Computed values

When L21 Pd2ZrAl is calculated with BEEF-vdW, the mean atomic volume is 17.1 Å³ per atom.
In the lab, NdB6 (Pm-3m) shows a volume of 10.05 Å³/atom (diffraction). We ran revPBE on cubic NdB6 (Pm-3m, No. 221) and found that its mean atomic volume is 10.2 Å³ per atom.
When rock-salt CrN (Fm-3m) is calculated with PBE+D3 (remark: the same as without the splitting, since it is a metal in PBE+D3), the highest Γ-point phonon frequency including LO-TO splitting is 548 cm⁻¹.
We ran r2SCAN0 on ulexite (NaCaB5O6(OH)6·5H2O) and found that its formation energy is -1.77 eV/atom.
In the lab, Y2O3 (Ia-3) shows a band gap of 5.6 eV (cubic). We ran an optimally tuned hybrid with spin-orbit coupling on bixbyite Y2O3 (geometry optimized with r2SCAN) and found that its calculated energy band gap is 6.54 eV.
Experimentally, Cs2HgSn3Se8 (P212121) has a band gap of 1.96 eV (orthorhombic). When orthorhombic Cs2HgSn3Se8 (P2_12_12_1, No. 19) is calculated with DFT (PBEsol), the calculated energy band gap is 0.94 eV.
Experiment gives Mo2N (phase not stated) a bulk modulus of 301 GPa. When Mo2N (I41/amd) (on the r2SCAN structure) is calculated with RPA, the bulk modulus B_0 is 304 GPa.
Experiment gives CaPtO3 (Cmcm) a = 3.126, b = 9.92, c = 7.351 Å (diffraction, on the paper's own axes). We ran LAK on orthorhombic CaPtO3 (Cmcm, No. 63) and found that its a is 3.167 angstrom, its lattice parameter b is 10.008 angstrom and its c-axis length is 7.409 angstrom.
When rock-salt CaSe (Fm-3m) is calculated with PET-MAD (a learned potential that was trained on r2SCAN), at its own relaxed structure and not DFT's, the mean atomic volume is 26.2 Å³ per atom.
When hexagonal BaMnO3 (P6_3mc, No. 186) is calculated with HSE06 hybrid DFT, the formation energy is -2.31 eV/atom.
We ran BLYP on monoclinic K6Yb3P5S20 (C2/c, No. 15) and found that its formation energy is -1.01 eV/atom.
We ran rev-vdW-DF2 on kagome Fe3Sn2 and found that its mean atomic volume is 15.9 Å³ per atom.
Measurements on ZnSnAs2 (I-42d) find a formation enthalpy of -58.6 kJ/mol. We ran r2SCANh on chalcopyrite ZnSnAs2 and found that its formation energy is -0.28 eV/atom.
When Heusler Ni2TiIn is calculated with revTPSS, the mean atomic volume is 13.7 Å³ per atom.
In the lab, TiO2 (P42/mnm) shows a refractive index of 2.76 (rutile, average) and a size of the birefringence of 0.287 (rutile, visible). When rutile TiO2 (P4_2/mnm, No. 136) (geometry optimized with r2SCAN) is calculated with DFT (PBEsol) (remark: on the structure from r²SCAN, of the electrons alone, at long wavelengths), the refractive index n is 2.81 and the birefringence is 0.255.
Experimentally, AgInS2 (I-42d) has a band gap of 1.87 eV (chalcopyrite, direct). When tetragonal AgInS2 is calculated with r2SCAN0, the calculated energy band gap is 2.48 eV.